{"formula": "BGa₃P₄", "sg": "R3m", "case": "+1% uniaxial strain along [0001]", "xc": "GFN1-xTB (tight binding)", "atomic volume [Å³/atom]": 20.1}
{"formula": "rock-salt zirconium carbide", "sg": "Fm3̄m", "xc": "CHGNet 0.3.0 (machine-learned potential)", "atomic volume [Å³/atom]": 13.1, "observed": "volume 12.98 Å³/atom (298 K, diffraction)"}